Calculations on double perovskite Ca2NiWO6 with PBE yield a largest atomic moment of 1.53 μB, a magnetisation of 0.00 T and a lead of parallel spins over the best other order of -35 meV per magnetic atom. When it is measured, the ordered moment is 1.94 μB (for Ni, 10 K, neutron powder diffraction). With PBE, we obtain for Li2MnAs in F-43m a density of 4.21 g/cm³, an energy above competing phases of 263 meV/atom, a cohesive energy of 2.79 eV/atom and a states at Fermi level of 0.39 per eV per atom. Calculations on NaAsTe2 in Cc with a learned potential, on a structure that the potential relaxed and DFT didn't yield a volume by a learned potential, on a structure that it relaxed and DFT didn't of 30.71 Å³ per atom, a formation energy by a learned potential, on a structure that it relaxed and DFT didn't of -0.408 eV per atom and an energy above rivals by a learned potential, on a structure that it relaxed and DFT didn't of 33 meV per atom. Calculations on Pd2AsSe3 in P21 with r2SCAN yield a magnetic moment of 0.00 μB per atom. Calculations on Rb2SiF6 in Fm-3m with r2SCAN+rVV10 yield a formation energy of -3.46 eV per atom. When it is measured, the formation enthalpy is -2838 kJ/mol (single crystal, 298 K). Calculations on rubidium hexafluorotantalate (RbTaF6) in Fm-3m with HSE06 yield a calculated least direct gap of 8.86 eV, a density of 2.96 g/cm³ and an energy above competing phases of -69 meV/atom. Calculations on Gd2CTe in P63/mmc with r2SCAN yield a bulk modulus of 87 GPa. With PBE, we obtain for LaCo4Ni in P-6m2 a formation energy of -0.05 eV per atom. With PBE, we obtain for Fe2VSn in I4/mmm a density of 8.59 g/cm³, an energy above competing phases of 75 meV/atom, a cohesive energy of 4.63 eV/atom and a states at Fermi level of 0.51 per eV per atom. With optB86b-vdW, we obtain for SnBrCl in P63mc a density of 4.44 g/cm³ and an energy above competing phases of 103 meV/atom. Calculations on Y5CdAs4 in I4/m with r2SCAN yield a formation energy of -1.40 eV per atom. With r2SCAN+rVV10, we obtain for CaY2Te4 in R-3m a formation energy of -1.70 eV per atom. With r2SCAN, we obtain for MnPd2Zn in P4/mmm a shear modulus of 66 GPa and a Young's modulus of 173 GPa. With PBE, we obtain for RbLiBe2Cl6 in P1 a volume of 24.9 Å³ per atom. With r2SCAN+U, we obtain for MnTiCl5 in C2/m a volume of 25.3 Å³ per atom. With r2SCAN with spin-orbit coupling, we obtain for KAgAu2Se2 in C2/m (temperature: 300, doping: 20) a conductivity mass with 10²⁰ electrons per cm³ at 300 K of 0.47 mₑ, a peak power factor with electrons at 300 K for 10 fs of 4.2 μW/(cm K²), a peak power factor with electrons at 300 K for 10 fs along the best axis of 6.1 μW/(cm K²), a conductivity mass with 10²⁰ holes per cm³ at 300 K of 0.69 mₑ, a peak power factor with holes at 300 K for 10 fs of 3.9 μW/(cm K²) and a peak power factor with holes at 300 K for 10 fs along the best axis of 7.7 μW/(cm K²). Calculations on Ta2VB2 in P4/mbm with PBE yield a formation energy of -0.76 eV per atom. Calculations on rhenium pentoxide (Re2O5) in C2/c with PBE yield a volume of 11.5 Å³ per atom. Calculations on RbHgRhCl6 in Imma with r2SCAN+rVV10 yield a density of 3.92 g/cm³, an energy above competing phases of 113 meV/atom and a cohesive energy of 2.82 eV/atom. Calculations on P in I-43d with r2SCAN+rVV10 yield a magnetic moment of 0.00 μB per atom. Calculations on ZnGaAsTe in Cc with HSE06 yield a calculated band gap of 1.64 eV. With HSE06, we obtain for Cu2PtCl6 in C2/m a calculated band gap of 2.28 eV. Calculations on cubic perovskite BaNbO3 in Pm-3m with PBE yield a magnetic moment of 0.00 μB per atom. With r2SCAN+rVV10, we obtain for CsRb2Au3Te3 in R-3c a density of 6.42 g/cm³, an energy above competing phases of 32 meV/atom and a cohesive energy of 3.10 eV/atom.